{"compound": "Li2GaAlO4", "space_group": "C2/m", "method": "PET-OMat-S (machine-learned potential)", "volume [Å^3/atom]": 8.7}
{"compound": "SnSi2O6", "space_group": "C222", "system": "at 2 GPa", "method": "GGA-PBEsol", "volume [Å^3/atom]": 15.8}
{"compound": "monoclinic SnGeTe2", "space_group": "Cm", "method": "PET-OMat-S (machine-learned potential)", "volume [Å^3/atom]": 30.8}
{"compound": "orthorhombic CdSSe4", "space_group": "Pmn21", "method": "r2SCAN+D3(BJ)", "volume [Å^3/atom]": 31.8}
{"compound": "trigonal PtCs2C2", "space_group": "P-3m1", "system": "-0.75% biaxial strain parallel to (10-10)", "method": "GGA-PBE", "volume [Å^3/atom]": 29.7, "observed": "unstrained PtCs2C2 (P-3m1): volume 28.71 Å³/atom (diffraction)"}
{"compound": "trigonal Sr2BaO3", "space_group": "P-3m1", "system": "P3m1 site ordering, fraction of unlike pairs = 33%", "method": "rigid-ion Morse (force field)", "volume [Å^3/atom]": 18.2}
{"compound": "trigonal Hg2STe", "space_group": "P3m1", "system": "-1% biaxial strain parallel to (0001)", "method": "Stillinger-Weber (force field)", "volume [Å^3/atom]": 28.7}
{"compound": "C54 TiSi2", "space_group": "Fddd", "system": "-2% biaxial strain in the (001) plane", "method": "DFT-LDA", "volume [Å^3/atom]": 13.1, "observed": "unstrained TiSi2 (Fddd): volume 14.14 Å³/atom (diffraction)"}
{"compound": "monoclinic MoVTiSi6", "space_group": "P2", "method": "PET-MAD-S 1.6 (machine-learned potential)", "volume [Å^3/atom]": 13.1}
{"compound": "orthorhombic PdIrSi2", "space_group": "Pmm2", "method": "GGA-PBEsol", "volume [Å^3/atom]": 13.7}
{"compound": "tetragonal TaSbO5", "space_group": "I4mm", "method": "SevenNet-0 (machine-learned potential)", "volume [Å^3/atom]": 18.9}
{"compound": "cubic rubidium cadmium fluoride (RbCdF3)", "space_group": "Pm-3m", "method": "LAK", "volume [Å^3/atom]": 17.6}
{"compound": "AlTa4C3 MAX phase", "system": "-1.2% biaxial strain parallel to (0001)", "method": "GGA-PBEsol", "volume [Å^3/atom]": 12.4, "observed": "unstrained AlTa4C3 (P63/mmc): volume 12.64 Å³/atom (293 K, diffraction)"}
{"compound": "Mn3Ge", "space_group": "Pm-3n", "system": "-1% uniaxial strain along [001]", "method": "SevenNet-l3i5 (machine-learned potential)", "volume [Å^3/atom]": 12.1}
{"compound": "VF2Cl", "space_group": "P4/mmm", "system": "+1% biaxial strain in the (110) plane", "method": "PET-OMat-S (machine-learned potential)", "volume [Å^3/atom]": 18.9}
{"compound": "rhombohedral Ga2TeSe", "space_group": "R3m", "method": "PET-OMAD-S+D3(BJ) (machine-learned potential)", "volume [Å^3/atom]": 25.3}
{"compound": "rhombohedral PtIr", "space_group": "R-3m", "method": "MACE-MPA-0 (machine-learned potential)", "volume [Å^3/atom]": 14.9}
{"compound": "hexagonal nickel(II) oxide (NiO)", "space_group": "P63/mmc", "method": "GGA-PBE", "volume [Å^3/atom]": 9.3, "observed": "NiO (Fm-3m): volume 9.12 Å³/atom (diffraction)"}
{"compound": "SrPbTi2S6", "space_group": "P4/mmm", "system": "at 3 GPa", "method": "PET-MAD-S 1.6 (machine-learned potential)", "volume [Å^3/atom]": 21.0}
{"compound": "rhombohedral In3AlO6", "space_group": "R3", "method": "SevenNet-0+D3(BJ) (machine-learned potential)", "volume [Å^3/atom]": 11.8}
{"compound": "orthorhombic Nb5HfN6", "space_group": "Cmmm", "method": "PET-OMAD-S (machine-learned potential)", "volume [Å^3/atom]": 10.7}
{"compound": "cubic rubidium auride (RbAu)", "space_group": "Pm-3m", "system": "+1.5% biaxial strain parallel to (001)", "method": "PET-OMat-S (machine-learned potential)", "volume [Å^3/atom]": 37.7, "observed": "unstrained RbAu (Pm-3m): volume 34.64 Å³/atom (diffraction)"}
{"compound": "cubic MoMnSr2O6", "space_group": "Fm-3m", "system": "4.5 GPa", "method": "PET-OMat-S (machine-learned potential)", "volume [Å^3/atom]": 12.8, "observed": "MoMnSr2O6 (P21/c) at ambient pressure: volume 12.81 Å³/atom (diffraction)"}
{"compound": "tetragonal SnGeO4", "space_group": "I41md", "method": "GGA-PBEsol", "volume [Å^3/atom]": 10.8}